## PaPtTl (F-43m)
PBEsol results
E_f: -0.42 eV atom⁻¹

## BaThS6 (Pm-3)
r2SCAN results
E_f: -1.48 eV atom⁻¹

## NiCoCl4 (Imma)
r2SCAN+U results
E_f: -1.05 eV atom⁻¹

## RbFeBr3 (Ibam)
r2SCAN results
E_f: -1.23 eV atom⁻¹

## LaTiSbO6 (P312)
HSE06 results
E_f: -2.70 eV atom⁻¹

## RbAlF4 (rubidium tetrafluoroaluminate) (Cmcm)
r2SCAN+rVV10 results
E_f: -3.60 eV atom⁻¹

## NaCoSi2O6 (C2/c)
r2SCAN results
E_f: -2.43 eV atom⁻¹

## PON (Cc)
HSE06 results
E_f: -1.22 eV atom⁻¹
experimental value: PON (alloy, I-42d): formation enthalpy -371.7 kJ/mol (298 K, high-temperature solution calorimetry in sodium molybdate melt)

## ScSbSe3 (Pnma)
r2SCAN+rVV10 results
E_f: -1.13 eV atom⁻¹

## Li2SrGeO4 (Pc)
HSE06 results
E_f: -2.25 eV atom⁻¹

## Pa2Au2In (P4/mbm)
r2SCAN results
E_f: -0.34 eV atom⁻¹

## LiCuCl2 (P63/mmc)
r2SCAN results
E_f: -1.27 eV atom⁻¹